Calculated properties

We ran r²SCAN on Sr2NiWO6 (I4/m) and found that its shear modulus G is 60 GPa and its E is 159 GPa.
When the Sc3Pd2In3(20-21) surface (P-62m, hexagonal) is calculated with r²SCAN, the surface energy is 1.2 J m⁻².
When a Cu_Cd center in BeCdSi2As4 (I-4, tetragonal) is calculated with r2SCAN, against HSE06's band edges, the acceptor level position above E_v is 0.08 eV and the depth of the defect's deepest level from the nearer band edge is 0.08 eV.
When schafarzikite-type NiSb2O4 is calculated with HSE06, the calculated smallest valence-to-conduction band separation at the same k-point is 3.22 eV, the density ρ is 5.73 g cm⁻³ and the E_hull (compound itself excluded from the hull) is -22 meV/atom.
When a v_O^{0} center in Sr3Sn2O7 (Cmcm, orthorhombic) (O-rich regime) is calculated with HSE06, the ΔE_f is 4.4 eV.
We ran evGW0 on MgHfO3 (R3c) and found that its calculated E_gap is 8.0 eV.
When Sr2ZnWO6 (P21/c) is calculated with r²SCAN, the ΔH_f is -2.7 eV atom⁻¹.
When a N_O center in GeNb2O6 (C2/c, monoclinic) is calculated with the study of a defect (r2SCAN, along one configuration coordinate), the FWHM of the defect emission band at 300 K is 0.59 eV and the HR factor of the defect is 15.2.
When the LiCd2InS4(11-1) surface (Cm, monoclinic) is calculated with r²SCAN, the surface energy is 0.5 J m⁻².
In experiments on MoN (P63mc), the bulk modulus is 360 GPa (polycrystal, ultrasonic velocities). When MoN (P63/mmc) is calculated with r²SCAN, the bulk modulus B_0 is 372 GPa.
When RbBiSe2 (R-3m, rhombohedral) is calculated with r2SCAN+rVV10, the shear modulus G is 22 GPa and the E is 54 GPa.
We ran r²SCAN on the (11-23) surface of Zr9O2N4 (P-3c1) (remark: on (11−23), with the saddle 0.39 eV below the gas) and found that its ΔE‡_diss from H2(g) (r²SCAN) is 0 eV.